Computed values

At the DFT-PBEsol level, wurtzite magnesium telluride (-3% uniaxial deformation along [11-20], cell otherwise fixed) shows a static relative permittivity of 7.8. Experiment gives unstrained MgTe (β, wurtzite, P63mc) a static permittivity of 6.1.
At the DFT (LDA) level, tetragonal Co4Zn (I4/m) (at 4 gigapascals) shows a net magnetization of 1.12 Bohr magnetons per atom.
According to PBEsol0, rhombohedral Ga5N3As2 (R3m) (ε_biax = -2% in the (10-10) plane) has a cell volume per atom of 14.7 A^3/atom.
According to OFR2, cubic Mo6PtGa (Pm-3) has a cell volume per atom of 15.1 A^3/atom.
According to DFT-r2SCAN, rhombohedral CsLi2AsBr6 (R-3) has a ρ_calc of 3.377 g/cm³, an average nearest-neighbor distance ⟨dNN⟩ of 2.771 Å, a unit-cell edge length a of 6.783 Å, a unit-cell edge length c of 25.96 Å and a mean distance d_avg of the 6 nearest atoms from the As site of 2.663 Å.
At the r2SCAN+rVV10 level, CoMo3 (Immm) shows a net magnetization of 0.53 Bohr magnetons per atom.
At the DFT-r2SCAN level, orthorhombic LaLuIr4B4N2 (Cmmm) shows an avg. distance from Lu to its 4 NNs of 2.722 Å.
According to PET-OMAD-S+D3(BJ) (machine-learned potential), rhombohedral CNH6F (R3m) has a cell volume per atom of 8.0 A^3/atom.
According to rVV10, monoclinic C2HgN2S2 (C2/m) (at 0.5 gigapascals) (remark: without LO-TO splitting) has a highest-frequency Γ mode without LO–TO splitting of 2063 cm⁻¹. In experiments on C2HgN2S2 (C2/m) at ambient pressure, the highest zone-centre phonon is 2112 cm⁻¹ (Raman spectroscopy).
At the DFT-PBEsol level, rhombohedral LuCoH6 (R-3m) shows a cell volume per atom of 6.7 A^3/atom.
According to WC, trigonal Ti6Ga2N (P-3m1) has a mean density of states in a window of roughly ±0.2 eV centred on EF of 1.078 states/eV per atom.
According to DFT (LDA), monoclinic PbSnSSe (C2/m) has a cell volume per atom of 25.0 A^3/atom.
At the PET-MAD-S 1.6 (machine-learned potential) level, Cs2ThSnS4 (P2/m) shows a cell volume per atom of 31.6 A^3/atom.
At the DFT-PBEsol level, tetragonal SrNiSi (P4/nmm) (ε_biax = +0.5% in the (001) plane) shows a computed electronic band gap of 0.00 eV.
According to DFT-PBEsol, tetragonal EuAgSeF (P4/nmm) (+3% uniaxial deformation along [110], cell otherwise fixed) has a mean density of states in a window of roughly ±0.2 eV centred on EF of 2.710 states/eV per atom, a spin polarization near the Fermi level of 98.78 %, a largest single-site spin moment (m_max) of 6.727 Bohr magnetons, an E_strain of 5.483 meV/atom and a uniaxial stress (tension positive) of 2.906 GPa.
At the WC level, Ca3PBr3 (Pm-3m) shows an orientationally averaged effective hole mass (harmonic average) of 0.397 m_e.
According to DFT-PBEsol, LaYMn2Fe2P4 (C222) has a mean density of states in a window of roughly ±0.2 eV centred on EF of 0.633 states/eV per atom, a Voigt–Reuss–Hill shear modulus of 99.53 GPa, a VRH Young's modulus of 241.9 GPa, a Poisson's ratio (Voigt–Reuss–Hill average) of 0.215, a vL (polycrystal) of 6.447 km s⁻¹ and a transverse sound velocity vt of the polycrystalline aggregate of 3.883 km s⁻¹.
According to DFT-HSE06, tetragonal dimanganese arsenide (P4/nmm) has a mean density of states in a window of roughly ±0.2 eV centred on EF of 0.200 states/eV per atom, a spin polarization near the Fermi level of -18.19 % and a largest single-site spin moment (m_max) of 4.446 Bohr magnetons. Experiment gives Mn2As (P4/nmm) an ordered moment of 3.5 μB (tetragonal, for Mn, 290 K, Mn II site).
According to DFT-PBEsol, monoclinic In2Ga4AlAsSb6 (Cm) has a vL (polycrystal) of 4.024 km s⁻¹, a transverse sound velocity vt of the polycrystalline aggregate of 2.271 km s⁻¹ and a Debye temperature (elastic) of 244.0 K.
According to DFT-r2SCAN, trigonal YAu2AgGa2 (P-3m1) has a cell volume per atom of 19.0 A^3/atom.
At the DFT-r2SCAN level, monoclinic YCuSnSe2S (Cc) (ε_biax = +1.2% in the (100) plane) shows a longest Cu bond length in the first coordination shell of 2.603 Å and a (100) out-of-plane strain of -0.566 %.
According to GW (G0W0@PBEsol), β-cristobalite silicon dioxide (I-42d) (shear strain of +3% between the [110] and [001] directions) has a computed electronic band gap of 8.79 eV. Measurements on unstrained SiO2 (phase not stated) find a band gap of 9.0 eV (indirect).
At the DFT-r2SCAN level, B19 NbPt (shear strain of +5.4% between the [010] and [001] directions) shows a mean density of states in a window of roughly ±0.2 eV centred on EF of 0.836 states/eV per atom, a mean carrier speed at the Fermi energy of 4.132 10⁵ m/s, an E_strain of 9.645 meV/atom and a shearing stress (τ) of 3.230 GPa.
At the DFT-PBEsol level, rhombohedral LiCa2AgBr6 (R3) (+4.5% uniaxial deformation along [1-100], cell otherwise fixed) shows a frequency of the lowest Γ-point optical mode (negative values denote imaginary frequencies) of 38.16 cm⁻¹.